{"formula": "Li2ZnSi", "sg": "P63/mmc", "xc": "PBE", "volume [Å3/atom]": 15.8, "observed": "Li2ZnSi (P-3m1): volume = 16.06 Å³/atom (diffraction)"}
{"formula": "MnBr2", "sg": "Cm", "xc": "r2SCAN+rVV10", "total magnetic moment per atom [μB per atom]": 0.83}
{"formula": "Pb2La2O7", "sg": "Fd-3m", "xc": "HSE06 with spin-orbit coupling", "Eg,dir − Eg (HSE06+SOC) [eV]": 0.00, "Eg(HSE06) − Eg(HSE06+SOC) [eV]": 0.04}
{"formula": "NiNbF6", "sg": "P-1", "xc": "r2SCAN+U", "crystal density [g/cc]": 4.15, "E_compound − E_competing phases [meV/atom]": 47}
{"formula": "FeRh2Se4", "sg": "C2/m", "xc": "r2SCAN", "volume [Å3/atom]": 19.1}
{"formula": "NaFeN", "sg": "P4/nmm", "xc": "r2SCAN", "total magnetic moment per atom [μB per atom]": 0.00}
{"formula": "NiO", "sg": "Fm-3m", "case": "transition: Néel", "xc": "PBE force theorem, mean field", "mean-field T_N from force-theorem exchange parameters [K]": 820}
{"formula": "GeOS", "sg": "R-3", "xc": "r2SCAN", "total magnetic moment per atom [μB per atom]": 0.00}
{"formula": "YPt2In", "sg": "P63/mmc", "xc": "the RPA on formation and cohesion (on PBEsol's orbitals)", "remark": "from fcc In", "formation energy E_f at the RPA level [eV/atom]": -1.01}
{"formula": "SrCu2O2", "sg": "I41/amd", "xc": "PBE", "total magnetic moment per atom [μB per atom]": 0.00}
{"formula": "PH4Cl", "sg": "F-43m", "xc": "vdW-DF2", "crystal density [g/cc]": 1.18}
{"formula": "LiLu2SbO6", "sg": "R3", "xc": "HSE06", "computed minimum direct energy gap [eV]": 5.46, "crystal density [g/cc]": 7.41, "E_compound − E_competing phases [meV/atom]": 51}
{"formula": "KHgSb", "sg": "P63/mmc", "xc": "r2SCAN+rVV10", "volume [Å3/atom]": 33.4}
{"formula": "Cs2PdF4", "sg": "I4/mmm", "xc": "r2SCAN", "total magnetic moment per atom [μB per atom]": 0.00}
{"formula": "Ta3WC4", "sg": "I4/mmm", "xc": "r2SCAN", "formation energy [eV/atom]": -0.44}
{"formula": "LiGaS2", "sg": "I-42d", "xc": "r2SCAN", "crystal density [g/cc]": 2.93, "E_compound − E_competing phases [meV/atom]": -116, "cohesive energy per atom [eV/atom]": 3.77, "observed": "LiGaS2 (Pna21): density = 2.94 g/cm³ (calculated X-ray density)"}
{"formula": "A15 V3Al", "case": "spin polarisation off", "xc": "r2SCAN", "computed VBM–CBM gap [eV]": 0.00, "observed": "V3Al (A15, Pm-3n): band gap = 0 eV (a metal, no gap)"}
{"formula": "Cu2ZnGa2S5", "sg": "C222", "xc": "HSE06", "computed VBM–CBM gap [eV]": 1.97}
{"formula": "FePd6Bi", "sg": "Fm-3m", "xc": "r2SCAN", "largest atom-resolved magnetic moment [μ_B]": 3.61, "net magnetization [T]": 0.00, "modulus of the electron spin polarization P(EF) [%]": 0.0, "FM stabilisation energy against the most favourable competing order [meV per magnetic atom]": -71}
{"formula": "KAgPo", "sg": "Pnma", "xc": "r2SCAN+rVV10", "total magnetic moment per atom [μB per atom]": 0.00}
{"formula": "Rb3Pt2Sc3S10", "sg": "Cm", "xc": "r2SCAN+rVV10", "volume [Å3/atom]": 25.1}
{"formula": "ScMoC2", "sg": "P63/mmc", "case": "spin polarisation off", "xc": "r2SCAN", "crystal density [g/cc]": 5.93, "cohesive energy per atom [eV/atom]": 6.53, "total DOS at the Fermi energy [per eV per atom]": 0.36}
{"formula": "LiLa", "sg": "P-6m2", "xc": "PBE", "volume [Å3/atom]": 30.4}
{"formula": "TcP2O7", "sg": "Pa-3", "xc": "r2SCAN", "largest atom-resolved magnetic moment [μ_B]": 1.68, "net magnetization [T]": 0.00, "FM stabilisation energy against the most favourable competing order [meV per magnetic atom]": -8}